Computed values

| Compound | Space group | Case | Functional | Remark | Result | experiment |
|---|---|---|---|---|---|---|
| HfHgS2 | R-3m, #166 | - | DFT (r2SCAN) | - | effective mass of electrons 0.39 m_e | - |
| C4H3N3 | Pc, #7 | - | DD-r2SCANH | - | calculated band-gap energy 7.27 eV | - |
| Zr2InN MAX phase | - | +0.5% [0001] uniaxial strain | DFT-PBEsol | - | V/N 17.1 Å³ per atom | - |
| Sn3PbTe4 | Pm-3m, #221 | at 3 gigapascals | DFT (r2SCAN) | - | unit-cell parameter a 6.281 Å; mass density 7.194 g/cm3; nearest-neighbor distance averaged over all atoms 3.141 Å; min. Sn–1NN distance 3.141 Å; maximum first-shell Sn–neighbour separation r_max 3.141 Å; ΔV/V -6.091 % | - |
| Pb4S3Te | C2/m, #12 | -0.75% [100] uniaxial strain | hybrid DFT (HSE06) | - | maximum first-shell Te–neighbour separation r_max 3.188 Å; avg. transverse strain εT 0.257 % | - |
| YCo3 | R-3m, #166 | - | DFT (r2SCAN) | - | net magnetic moment μ 0.97 μB per atom | saturation moment per atom = 0.3125 μB (polycrystal, 4.2 K, magnetisation isotherms to 10 T) |
| PbBF5 | Pmn21, #31 | - | MGGAC | doubtful | effective mass of electrons 1.76 m_e | - |
| zircon-type lutetium phosphate | - | - | DFT (r2SCAN) | - | 50th-percentile optical transition energy 12.20 eV | - |
| Ca3MgMo4O16 | C2 | +4.5% shear strain between [001] and [010] | DFT (r2SCAN) | - | energy relative to the unstrained structure -1.140 meV atom⁻¹; shearing stress (τ) -0.268 GPa | - |
| In4NP2As | P3m1 | - | GFN1-xTB (tight binding) | - | lowest zone-centre optic mode frequency (negative when imaginary) 20.26 cm^-1 | - |
| inverse spinel magnesium ferrite | Imma, #74 | - | DFT (r2SCAN) | - | net magnetic moment μ 0.00 μB per atom | MgFe2O4 (spinel, Fd-3m): saturation moment per atom = 0.157 μB |
| CoSeS | Pmn21 | spins ferromagnetic | optPBE-vdW | - | net magnetic moment μ 0.11 μB per atom | - |
| InAl4P4As | R3m, #160 | - | PET-OMat-S (machine-learned potential) | without LO-TO splitting | maximum zone-center phonon frequency (no LO-TO splitting) 448 cm^-1 | - |
| LiNbCoAl | P42/mmc, #131 | - | PET-OMat-S (machine-learned potential) | - | energy per atom referenced to the F-43m atomic arrangement 221.0 meV atom⁻¹ | - |
| infinite-layer LaNiO2 | - | - | HISS | - | V/N 13.1 Å³ per atom | - |
| SmGd2AlN | P4/mmm, #123 | - | hybrid DFT (HSE06) | - | net magnetic moment μ 3.95 μB per atom | - |
| Ta2Se5 | Pmmn, #59 | - | mBEEF | - | calculated band-gap energy 0.85 eV | - |
| IrCo3Pt | R3m, #160 | - | DFT-PBEsol | - | net magnetic moment μ 1.11 μB per atom | - |
| MnRu2Ga | R-3m, #166 | (10-10) biaxial strain, ε = +1.5% | PBEsol+DMFT | - | highest long-lived on-site d-electron moment in the paramagnetic (PM) phase 2.902 μ_B; maximum equal-time d-shell moment 3.216 μ_B | - |
| SiSn | P-3m1, #164 | -1% [11-20] uniaxial strain | hybrid DFT (HSE06) | doubtful | calculated band-gap energy 0.82 eV | - |
| MnP-type molybdenum monoarsenide | - | (001) biaxial strain, ε = +2% | DFT-PBEsol | - | V/N 16.2 Å³ per atom | - |
| Y4AuZn | P4/mmm | +1.2% biaxial strain in the (001) plane | DFT (r2SCAN) | - | electronic DOS in a window of about ±0.2 eV centered on the Fermi energy 1.295 states/eV per atom; energy relative to the unstrained structure 2.499 meV atom⁻¹; ⟨σ∥⟩ (tension positive) 1.098 GPa | - |
| PuRh3 | Pm-3m, #221 | (111) biaxial strain, ε = +1.2% | hybrid DFT (HSE06) | - | calculated band-gap energy 0.00 eV | unstrained PuRh3 (AuCu3 type, Pm-3m): band gap = 0 eV (metallic, no gap) |
| Rh3Ni2 | R-3m, #166 | - | DFT (r2SCAN) | - | V/N 12.7 Å³ per atom | - |
| C14H14N4O6 | P-1, #2 | - | r2SCAN+D3(BJ) | - | effective mass of electrons 4.30 m_e | - |
| O3-NaCoO2 | R-3m | +1% uniaxial strain along [1-100], other dimensions held | WC | doubtful | effective mass of electrons 1.10 m_e | - |
| ε-Au3In | - | (001) biaxial strain, ε = +0.75% | DFT (r2SCAN) | doubtful | energy relative to the unstrained structure 1.067 meV atom⁻¹ | - |
| KAu2PO4 | I-42m, #121 | - | hybrid DFT (HSE06) | doubtful: it includes the strain energy of another functional's geometry | formation enthalpy -1.22 eV/atom | - |
| LiOsCl6 | R-3, #148 | - | hybrid DFT (HSE06) | - | calculated band-gap energy 1.76 eV | - |
| RhGe4 | P3121, #152 | - | optB88-vdW | doubtful: it includes the strain energy of another functional's geometry | formation enthalpy -0.10 eV/atom | - |
| CaNiSn | P4/nmm | - | DFT (r2SCAN) | - | unit-cell parameter a 4.450 Å; c-axis lattice parameter 6.804 Å; mass density 5.362 g/cm3; nearest-neighbor distance averaged over all atoms 2.743 Å; min. Ca–1NN distance 3.069 Å; maximum first-shell Ca–neighbour separation r_max 3.420 Å | - |
| Sc5HfLi4 | P4/mmm, #123 | - | PET-OMat-S (machine-learned potential) | - | lowest zone-centre optic mode frequency (negative when imaginary) 43.66 cm^-1 | - |